We ran SevenNet-0 (machine-learned potential) on BaSnZrNbO$_6$ (#99) and found that its cell volume per atom is 14.7 A^3/atom.
We ran rSCAN on ordered CuAl$_{0.5}$Ga$_{0.5}$O$_2$ (#164) and found that its cell volume per atom is 10.5 A^3/atom.
When LiCuS (#216) is calculated with PBEsol+U, the cell volume per atom is 14.0 A^3/atom.
When spinel ZnGa2O4 (Fd-3m) is calculated with GGA-PBE, the cell volume per atom is 10.8 A^3/atom.
We ran SevenNet-0 (machine-learned potential) on MnFePtPd (#47) (at 10 GPa) and found that its cell volume per atom is 12.9 A^3/atom.
When InAl$_5$As$_6$ (#157) is calculated with GGA-PBE, the cell volume per atom is 24.4 A^3/atom.
When Ta$_6$Co$_7$ μ phase is calculated with EAM (force field), the cell volume per atom is 14.0 A^3/atom.
We ran GGA-PBEsol on B2NSb (R3m) and found that its cell volume per atom is 11.9 A^3/atom.
We ran GGA-PBEsol on Pb2SnGe (P-4m2) and found that its cell volume per atom is 34.8 A^3/atom.
We ran GGA-PBEsol on Mg2CdZn5Se8 (R3m) (-3% biaxial strain in the (0001) plane) and found that its cell volume per atom is 23.7 A^3/atom.
When WVO$_4$ (#14) (-1.6% biaxial strain in the (010) plane) is calculated with PET-OMat-S (machine-learned potential), the cell volume per atom is 11.4 A^3/atom.
When MnNiCl$_4$ (#125) is calculated with vdW-DF2, the cell volume per atom is 21.5 A^3/atom.
In experiments on CdSe (P63mc) at ambient pressure, the volume is 28.05 Å³/atom (diffraction). When zinc-blende CdSe (at 2 GPa) is calculated with Stillinger-Weber (force field), the cell volume per atom is 26.7 A^3/atom.
When V$_2$Mo$_2$O$_{11}$ (#166) is calculated with PBE+D3(BJ), the cell volume per atom is 14.1 A^3/atom.
We ran GGA-PBEsol on In2BAlN4 (I-4) (-1% biaxial strain in the (001) plane) and found that its cell volume per atom is 11.0 A^3/atom.
We ran GGA-PBE on La2FeTl10 (I4/mmm) and found that its cell volume per atom is 32.1 A^3/atom.
When Ta2Mo2O11 (R-3m) (at 4 GPa) is calculated with DFT-LDA, the cell volume per atom is 13.1 A^3/atom.
When SiO2 (P3221) is measured, the volume is 12.62 Å³/atom (diffraction). We ran GGA-PBEsol on quartz (SiO$_2$) (#154) and found that its cell volume per atom is 12.8 A^3/atom.
When AgCrSSe (#160) is calculated with PET-OMat-S (machine-learned potential), the cell volume per atom is 20.0 A^3/atom.
We ran PET-OMat-S (machine-learned potential) on Sn$_3$As$_2$ (#224) (at 1.5 GPa) and found that its cell volume per atom is 30.5 A^3/atom.
We ran GGA-PBEsol on WMoO6 (Pmma) (Pmma order with 67% unlike pairs) and found that its cell volume per atom is 13.9 A^3/atom.
When SnSrZr2O6 (Cmmm) is calculated with WC, the cell volume per atom is 13.7 A^3/atom.
We ran GFN1-xTB (tight binding) on ordered InP$_{0.75}$As$_{0.25}$ (#166) (-2.4% biaxial strain in the (10-10) plane) and found that its cell volume per atom is 19.5 A^3/atom.
When WMo3N4 (C2/m) (+1.2% biaxial strain in the (100) plane) is calculated with GGA-PBEsol, the cell volume per atom is 10.0 A^3/atom.